First-principles data

When the (001) RhTe₂ surface in Pnma is calculated with RPBE, the E_ads(H) from RPBE is 0.01 eV, the DFT-RPBE CH₃ adsorption energy is 0.61 eV and the H adsorption energy minus CH₃ adsorption energy (RPBE) is -0.60 eV.

Experiment gives Ge0.9Sn0.1 (alloy, Fd-3m) a smallest direct gap of 0.53 eV (film, 59 nm, 82 K, photovoltage spectroscopy). When SnGe₉ in I-4 is calculated with HSE, the theoretical E_g (direct) is 0.47 eV, the bandgap calculated with spin–orbit coupling (SOC) is 0.36 eV, the calculated density is 5.34 g cm⁻³ and the energy above the convex hull of competing phases is 18 meV atom⁻¹.

We ran r²SCAN on WNi5Cu3 in Amm2 and found that its shear modulus is 89 GPa and its Young modulus is 235 GPa.

We ran r²SCAN on GdBeAlO₄ in Pnma and found that its calculated density is 5.70 g cm⁻³, its energy above the convex hull of competing phases is 83 meV atom⁻¹ and its atomisation energy per atom is 6.58 eV/atom.

We ran r²SCAN on interstitial H in LiGaSn in P63mc and found that its change in total magnetization of the cell upon insertion of one H atom is 0.00 μB.

As measured, GeSe (Pnma) has a band gap of 1.16 eV (orthorhombic). When alpha-GeSe is calculated with HSE06 with spin-orbit coupling, the theoretical band-gap energy is 1.3 eV.

When Sr₃Bi₂Al₂O₃ in R32 is calculated with r2SCANh, the theoretical band-gap energy is 2.3 eV.

We ran r²SCAN on Y₄Si₃ in I-43d and found that its ΔH_f is -0.8 eV/atom.

We ran HSE06+D3 on CuAu3Sb4P8F48 in P1 and found that its ΔH_f is -2.3 eV/atom.

When Al2SnSe4 in C2/c is calculated with r2SCAN+rVV10, the magnetic moment per atom is 0.0 μB per atom.

We ran r2SCAN+rVV10 on In₂AlSb₃ in I-4m2 and found that its average volume per atom is 33 A^3/atom.

We ran r2SCAN+rVV10 on Rb₂LiGdH₆ in Fm-3m and found that its calculated density is 3.42 g cm⁻³ and its atomisation energy per atom is 2.50 eV/atom.

When MgCdZnF₆ in P4₂nm is calculated with HSEsol, the ΔH_f is -2.8 eV/atom.

We ran r2SCAN+rVV10 on SrGa2P2 in R-3m and found that its ΔH_f is -0.8 eV/atom.

We ran r²SCAN on CsLa2AgSe4 in Cmcm and found that its theoretical E_g (direct) is 1.76 eV and its bandgap calculated with spin–orbit coupling (SOC) is 1.70 eV.

We ran r²SCAN on the (0001) Ni3Sn-type LaAl₃ surface in P6₃/mmc and found that its work function is 3.4 eV.

We ran HSE on BaCu₇HgIn₇O₁₆ in C2/m and found that its calculated density is 6.57 g cm⁻³ and its energy above the convex hull of competing phases is 53 meV atom⁻¹.

When a neutral vacancy on the Sn sublattice (VSn) in half-Heusler HfPdSn (Sn-rich limit) is calculated with r²SCAN, the E_form is 4.7 eV.

We ran r²SCAN on Ba3N2 in Ia-3 (no spin) and found that its theoretical band-gap energy is 0.3 eV.

When ScMoB4 in Pbam is calculated with r²SCAN, the magnetic moment per atom is 0.0 μB per atom.

In the lab, ZrO2 (P21/c) shows a shear modulus of 97 GPa (baddeleyite) and a Young's modulus of 250 GPa (monoclinic). When monoclinic ZrO₂ in P2₁/c is calculated with r²SCAN, the shear modulus is 92 GPa and the Young modulus is 236 GPa.

We ran r2SCAN+rVV10 on the (-211) Y₆Mg₃O₂N₂Se₆F₂ surface in P-1 and found that its surface energy σ is 0.8 J m⁻².

When TaO₂I in Cmcm is calculated with r²SCAN, the shear modulus is 33 GPa and the Young modulus is 81 GPa.

We ran the study of adsorption in HSE06 (starting from r2SCAN+rVV10's structures) on the (111) surface of Mg2ZrTiN4 in P2/m (slab: large) and found that its CO adsorption energy (HSE06) is -0.81 eV.

We ran r²SCAN on the (100) GeSiB₆ surface in Imma and found that its surface energy σ is 2.3 J m⁻².

We ran r²SCAN on the (110) KNaTlAlF₆ surface in F-43m (remark: about 1.5 eV less on a face of like energy) and found that its semilocal ionisation potential IP = E_vac − E_V is 6.74 eV and its electron affinity χ from a semilocal functional is 0.84 eV.

We ran GGA-PBEsol on Hg₄Zr₁₁N₁₀ in P-3m1 and found that its weighted surface energy of the Wulff shape is 1.19 J m⁻², its dominant facet family's share of the equilibrium crystal shape (ECS) area is 58 %, its degree of flatness of the equilibrium particle shape is 2.61, its elongation of the equilibrium crystal habit is 1 and its formation energy E_f of 5 nm NPs is -1.413 eV/atom.

When the (10-11) TaVN₂ surface in P-6m2 is calculated with r²SCAN, the surface energy σ is 2.9 J m⁻².

We ran r²SCAN on the (114) surface of Ni4GeSi in Pnma (no spin) and found that its work function is 5.0 eV.

We ran r²SCAN on Ba₈Sr₇Ca₈GdTaMo₇O₄₈ in P1 (remark: the magnetic order is undecided) and found that its largest site-resolved magnetic moment is 6.90 μB, its μ_0M_s is 0.07 T and its energy change from FM to the most stable non-FM ordering is 0.0 meV per magnetic atom.

We ran r2SCAN+U on the (102) Ba₃CaLa₂Fe₆O₁₆ surface in P4mm (remark: may be polar) and found that its surface energy σ is 1.3 J m⁻².

We ran r²SCAN on Cd₂Nb₂O₇ in I4₁md and found that its magnetic moment per atom is 0.0 μB per atom.